DFT results

Crystal; Space group; Case; Method; Remark; Result; measured
CsIrSe2; R-3m; on the lattice of CsIrS2; r2SCAN; -; calculated E_g 1.35 eV; -
Se1 Zn1; -; -; GLLB-SC; -; calculated smallest direct gap 2.287 eV; band gap 2.82 eV
Co3 Cu1 Ti4; No. 47; -; LDA; -; "near-Fermi-level density of states (DOS, window half-width ≈ 0.2 eV) 1.204 states/eV per atom; largest on-site spin moment 0.000 μ_B"; -
Cd1 O1; No. 176; -; revTPSS; -; calculated smallest direct gap 0.247 eV; Cd1 O1 (Fm-3m): smallest direct gap 2.2 eV
LuVO4; P2/c; -; HSE06+BSE; doubtful; "E_b^exc of the direct-exciton ground state 0.773 eV; refractive index at 589 nm including excitonic effects 2.479"; -
Ac2 Cs2 S3 Se1; No. 6; +0.8% [100] uniaxial strain; r2SCAN; without LO-TO splitting; maximum zone-center phonon frequency (no LO-TO splitting) 230 cm⁻¹; -
Ba1 O8 Sb2 Zr1; No. 164; using the BaZrP2O8 cell parameters; PBEsol0; -; calculated E_g 5.38 eV; -
Ruddlesden-Popper Ba2SnO4; I4/mmm; -0.8% biaxial strain in the (001) plane; optB88-vdW; -; "strain-induced change in total energy 1.154 meV per atom; avg. in-plane stress (+ = tension) -1.488 GPa"; -
LaNiGe2; R-3m; -; HSE06; without LO-TO splitting; maximum zone-center phonon frequency (no LO-TO splitting) 228 cm⁻¹; -
Au2 Ba1; No. 191; -; PBEsol; doubtful; "near-Fermi-level density of states (DOS, window half-width ≈ 0.2 eV) 0.363 states/eV per atom; avg. Fermi velocity v_F 5.856 10⁵ m/s"; -
In1 P1; -; biaxially strained by -1% in the (110) plane; HSE06; -; mean atomic volume 25.4 Å³ per atom; unstrained In1 P1 (F-43m): volume 25.27 Å³/atom (diffraction)
C1 Mn1 N2; No. 187; -; PET-OMat-S (machine-learned potential); -; E_form -0.10 eV/atom; -
S6 Te2 Zr1; No. 12; biaxially strained by -1% in the (001) plane; rVV10; -; lowest zone-center optical phonon frequency (negative if imaginary) 10.17 cm⁻¹; -
In3 Li1 Sb2 Te2; No. 115; -; r²SCAN+SOC; -; conduction-band effective mass 0.05 m_e; -
Heusler Co2FeSi; -; -; LDA; -; magnetic moment 1.17 μB per atom; saturation moment per atom 1.48 μB (full Heusler)
Cd1 Ga4 Sb4 Te1; No. 160; -; PET-OMAD-S (machine-learned potential); -; "lowest zone-center optical phonon frequency (negative if imaginary) 27.21 cm⁻¹; average lattice thermal conductivity at 300 K 7.565 W/(m·K); lattice thermal conductivity κ_⊥ (normal to c) at 300 K 8.764 W/(m·K); c-axis κ_lat at 300 K 5.166 W/(m·K); mean κ_lat of the monoisotopic crystal at T = 300 K 7.696 W/(m·K)"; -
Ba3 Ni1 O4; No. 167; +2.4% axial strain along [11-20] at fixed cross-section; rigid-ion Morse (force field); -; lowest zone-center optical phonon frequency (negative if imaginary) 43.38 cm⁻¹; -
As1 Bi1 Ca2 Mg1; No. 36; -; PBEsol; -; conduction-band effective mass 0.31 m_e; -
Br6 Mo1 Na2; No. 148; -; rVV10; -; calculated E_g 0.00 eV; -
Cu1 Ir3 Y2; No. 166; -; MACE-MPA-0 (machine-learned potential); -; mean atomic volume 17.8 Å³ per atom; -
Cd1 Hg4 Se2 Te3; No. 44; biaxially strained by -1% in the (010) plane; HSE06; -; mean atomic volume 32.5 Å³ per atom; -
Au9 Nb1 V2; No. 164; -; PBEsol+SOC; doubtful; "near-Fermi-level density of states (DOS, window half-width ≈ 0.4 eV) 1.206 states/eV per atom; largest on-site spin moment 2.459 μ_B; highest atom-resolved orbital moment m_L in absolute value 0.057 μ_B"; -
defect stannite ZnGa2Se4; I-42m; -; r²SCAN+rVV10; -; E_form -0.75 eV/atom; -
Ag1 Au1 Cl6; No. 149; +3.38% [0001]/[1-100] shear strain; r2SCAN; -; "average distance from each atom to its closest neighbor 2.402 Å; shortest Cl nearest-neighbour distance 2.375 Å; distance from Cl to its farthest first-shell neighbor 2.682 Å"; -
In1 O1 Ti3; No. 221; -; HISS; -; magnetic moment 1.00 μB per atom; -
Al2 Ga1 Zr1; No. 139; -; HSEsol; -; lowest zone-center optical phonon frequency (negative if imaginary) 81.77 cm⁻¹; -
Ge2 Ir1 Pt5 Si1; No. 38; -; r2SCAN; -; room-temperature resistivity 30.1 uOhm cm; -
As1 Br1 Mg1 Sr1; No. 129; -; PBE0-1/3; -; calculated E_g 3.28 eV; -
Al1 Ge1 K1 O4; No. 82; -; r²SCAN+D3(BJ)-ATM; -; E_form -2.46 eV/atom; -
Al1 As1 O6 Sr2; No. 225; -; PBEsol; doubtful; hole effective mass (harmonic mean over directions) 0.926 m_e; -
Ge2 Sn3; No. 160; -; PBEsol; -; mean atomic volume 29.9 Å³ per atom; -
Au3 Sn1; No. 59; -; HSE06; without LO-TO splitting; maximum zone-center phonon frequency (no LO-TO splitting) 135 cm⁻¹; -